Task: estimate the rVV10 result for SiSb [R3m, rhombohedral].
Answer: volume 29.1 Å³/atom

Q: What does r2SCAN+SOC give for Mg4TiAg5 [P4/mmm]?
A: The electronic density of states near the Fermi level (within about 0.2 eV) is 0.408 states/eV per atom, the largest atomic spin magnetic moment is 0.844 μB and the highest atom-resolved orbital moment mL in absolute value is 0.005 μB.

Task: estimate the PET-OMAD-S (machine-learned potential) result for RhTi7 [Fm-3m].
Answer: volume 15.9 Å³/atom

Task: estimate the r²SCAN result for In4Ge3 [R-3m, rhombohedral].
Answer: crystallographic density Dx 6.562 g/cm3, average nearest-neighbor distance ⟨dNN⟩ 2.785 Å, lattice parameter a 4.045 Å, c-axis lattice parameter 36.29 Å and mean Ge-site bond distance (CN = 6) 2.786 Å

Task: estimate the PET-OMat-S (machine-learned potential) result for Ta5Mo3 [P4/mmm, tetragonal].
Answer: volume 17.2 Å³/atom

Task: estimate the rev-vdW-DF2 result for MoOCl4 [I4].
Answer: bulk elastic modulus 15 GPa

Task: estimate the GGA-PBEsol result for CuMoSe4 [P-1] (P-1 order with 0% unlike pairs).
Answer: lattice parameter a 5.326 Å, b 6.245 Å, c-axis lattice parameter 7.046 Å, crystallographic density Dx 6.774 g/cm3 and average nearest-neighbor distance ⟨dNN⟩ 2.431 Å

Task: estimate the optPBE-vdW result for Pt2NiCuAl6 [P3m1, trigonal].
Answer: volume 15.5 Å³/atom

Q: What does DD-r2SCANH give for C3H12GaN [R3m, rhombohedral]?
A: The calculated minimum direct band gap is 9.219 eV.

Q: What does GGA-PBEsol give for NiSn4 [P3121, trigonal]?
A: The electronic density of states near the Fermi level (within about 0.4 eV) is 0.445 states/eV per atom.

Task: estimate the MGGAC result for HfZr3STe7 [P3m1, trigonal] (under an applied pressure of 3 GPa).
Answer: electronic density of states near the Fermi level (within about 0.4 eV) 0.234 states/eV per atom

Task: estimate the GGA-PBEsol result for AlGaO3 [C2/c, monoclinic] (+1.6% isotropic strain within the (001) plane).
Answer: calculated minimum direct band gap 2.982 eV
As measured, AlGaO3 (alloy, R-3c) has a band gap of 6.45 eV (film, XPS energy-loss onset).